Calculated properties

rev-vdW-DF2 run on Bi4Te2S (R-3m) finished: formation energy = -0.2 eV/atom
r²SCAN run on Mo₄Nb₅Ta₂ (C2/m) finished: shear modulus = 59 GPa, Young's modulus = 162 GPa
Boltzmann equation in r2SCAN run on galenobismutite (Bi₂PbS₄) finished: mean width of the phonons, as a share of their frequency, at 300 K by the Boltzmann equation in r2SCAN = 11.00 %
r²SCAN run on BeLuGe (P6̄m2) finished: formation energy = -0.7 eV/atom
r²SCAN run on Li2ZnSnS4 (Pc) finished: net magnetic moment = 0.0 μB/atom
r²SCAN run on WCo3 (P-6m2), (0001) surface finished: surface energy = 2.2 J/m2
r2SCAN+rVV10 run on Ni₄Sc₃Si₄ (Immm), (114) surface, nonmagnetic calculation finished: surface energy = 2.1 J/m2
r²SCAN run on FeMn₂B₂ (P4/mbm) finished: net magnetic moment = 1.3 μB/atom
r²SCAN run on Zn₃Ag₂Ca (P6/mmm) finished: volume = 18 Å³/atom
r2SCAN+U run on rhombohedral perovskite CuLaO₃, (101̄4) surface finished: ionization energy = 6.0 eV
r²SCAN run on AuK₃Te (Cmcm) finished: electronic permittivity by r2SCAN = 4.07
HSE06 run on ZnSr₂S₃ (Pnma) finished: lattice thermal conductivity in its best direction at 300 K by the Boltzmann equation in HSE06 = 2.62 W/(m K)
r²SCAN run on Al₄CoFe₃ (P4/mmm) finished: ratio of the second-greatest to the greatest of the three principal plasma energies = 1, share of sunlight that a flat surface absorbs = 49 %, transmittance of daylight through a film 10 nm thick = 23 %, plasmonic quality −ε1/ε2 at 633 nm = 0.00, reflectance at 633 nm = 54 %, contrast of the reflectance between polarisations at 633 nm = 3 points
Boltzmann equation in the hybrid HSE06 run on Sc3CrO6 (R-3) (remark: without scattering by spins) finished: ratio of the best direction's lattice thermal conductivity to the worst's at 300 K by the Boltzmann equation in HSE06 = 1.12, lattice thermal conductivity in HSE06 at 300 K in the worst direction = 17.58 W/(m K), mean lattice thermal conductivity at 300 K by the Boltzmann equation in HSE06 = 18.96 W/(m K)
r²SCAN run on DySe (Fm-3m), (100) surface finished: surface energy = 0.5 J/m2
Boltzmann equation in r2SCAN run on CaGeN (P4/nmm) (remark: without scattering by electrons; metallic, and in good metals electrons carry most of the heat; the lattice part leaves out scattering by electrons, so may be too high) finished: electronic thermal conductivity by Wiedemann Franz at 300 K (r2SCAN) = 34.00 W/(m K), ratio of the best direction's lattice thermal conductivity to the worst's at 300 K by the Boltzmann equation in r2SCAN = 1.15, lattice thermal conductivity in r2SCAN at 300 K in the worst direction = 5.96 W/(m K), mean lattice thermal conductivity at 300 K by the Boltzmann equation in r2SCAN = 6.26 W/(m K)
r2SCAN+D4 run on silicon(IV) selenide (P2₁/c) finished: density = 3.75 g/cm³, energy above competing phases = -508 meV/atom; vs experimental value: SiSe2 (Ibam): density 3.65 g/cm³
r²SCAN run on Pt₇ScCa₂As₃ (I4̄m2) finished: shear modulus = 48 GPa, Young's modulus = 129 GPa
r2SCAN+rVV10 run on strontium thiocyanate (C2/c) finished: formation energy = -0.6 eV/atom
r²SCAN run on Bi₃In₃Zr₁₀ (P6̄2m) finished: density = 8.37 g/cm³, energy above competing phases = -18 meV/atom, cohesive energy = 4.85 eV/atom, states at Fermi level = 0.54 per eV per atom
r²SCAN run on GaHf₄Ge (I422) finished: shear modulus = 91 GPa, Young's modulus = 223 GPa
r²SCAN run on dichromium pentafluoride (C2/c) finished: largest atomic moment = 3.04 μB, magnetisation = 0.00 T, lead of parallel spins over the best other order = -12 meV per magnetic atom; vs experimental value: ordered moment 2.66 μB (for Cr, 2 K, neutron powder diffraction)
r²SCAN run on InBiTe₂ (R3̄m), (0001) surface finished: ionization energy = 4.3 eV
r²SCAN run on niobium monoarsenide (I4₁md), (001) surface finished: surface energy = 2.1 J/m2
r2SCAN+DMFT at 600 K with no U on the anions, paramagnetic, at long wavelengths run on Co3Cr4(PO4)6 (P-1) finished: long-wave refractive index by DMFT = 1.829
r²SCAN run on MnGaAl (Amm2) finished: bulk modulus = 93 GPa
AMSET (on r2SCAN's bands) run on HgAg₂O₂ (P4₃2₁2) finished: mobility of electrons in the photodiode = 43.1 cm²/(V s), mobility of holes in the photodiode = 13.0 cm²/(V s)
r2SCAN+U+rVV10 run on honeycomb layered Co₂Na₃SbO₆ finished: volume = 11 Å³/atom
r2SCAN, from the optical spectrum run on NiAs-type scandium monotelluride finished: plasma energy of the free electrons = 3.24 eV
HSE06 run on disilver dimolybdate (P1̄) finished: computed band gap = 3.0 eV; vs experimental value: band gap 2.63 eV (diffuse reflectance)
r²SCAN run on Zr3Ti3N (Fd-3m) finished: volume = 18 Å³/atom
r²SCAN run on ScLiS₂ (R3̄m) finished: density = 2.69 g/cm³, energy above competing phases = -84 meV/atom, cohesive energy = 4.90 eV/atom